Simulation summary

LiSrAl3N4 in P-1 by r²SCANh → V/N 11.4 Å³ per atom
Cr2N in P-31m by r²SCAN+rVV10 → V/N 10.2 Å³ per atom; vs measured: volume = 9.97 Å³/atom (diffraction)
InSb2S4Cl in C2/m, no. 12 by r²SCAN+D3 → V/N 24.3 Å³ per atom; vs measured: volume = 24.32 Å³/atom (293 K, diffraction)
antifluorite diberyllium boride by r²SCAN → V/N 8.0 Å³ per atom; vs measured: volume = 8.49 Å³/atom (diffraction)